DFT results

* ZrTiGe2Sb2 (P4mm, no. 99): HISS calculated band gap 0.00 eV
* Sr4Ag3AuBi4 (Cm, no. 8): TASK calculated band gap 0.00 eV
* TaRh7 (Fm-3m, no. 225): DFT-PBEsol calculated band gap 0.00 eV
* Au2Ag2SnSb (I4mm, no. 107), on the lattice of Au2Cu2SnSb: SOGGA11 calculated band gap 0.00 eV
* Cs2Ag2HfSe2S2 (C2, no. 5): DFT-r2SCAN calculated band gap 2.39 eV
* SrPdP (P-6m2): HISS calculated band gap 0.00 eV
* CsPN2 (Fd-3m, no. 227): DFT-HSE06 calculated band gap 4.27 eV
* BaSr3Al8 (P3m1): DFT-HSE06 calculated band gap 0.00 eV
* Sn6SiC (P3m1, no. 156), -0.75% biaxial strain in the (0001) plane: LAK calculated band gap 0.00 eV
* lithium oxide (Li2O) (P42/mnm, no. 136), -1.5% uniaxial strain along [100]: HSE12s calculated band gap 5.51 eV; vs lab value: unstrained Li2O (Fm-3m): band gap = 8.0 eV
* VNb2TaC4 (Pmm2, no. 25), on the lattice of TiNb2TaC4: DFT-PBEsol calculated band gap 0.00 eV
* HfVW2 (F-43m, no. 216), on the lattice of NbVW2: HSEsol calculated band gap 0.00 eV